MACE-MPA-0 (machine-learned potential) predicts that SrAl2SnO6 in #123 (remark: without LO-TO splitting) has an ω_max(Γ) of 709 cm-1.

DFT-PBEsol predicts that InSc2BN4 in #8 (-1.5% biaxial strain in the (010) plane) (remark: without LO-TO splitting) has an ω_max(Γ) of 1066 cm-1.

PET-MAD-S 1.6+D3(BJ) (machine-learned potential) gives orthorhombic ferrous disulfide (remark: without LO-TO splitting) an ω_max(Γ) of 457 cm-1. In experiments on FeS2 (Pnnm), the highest zone-centre phonon is 455 cm⁻¹ (Raman scattering).

EAM (force field) gives ordered W0.5Mo0.5 in #65 (+4.5% biaxial strain in the (010) plane) (remark: without LO-TO splitting) an ω_max(Γ) of 240 cm-1.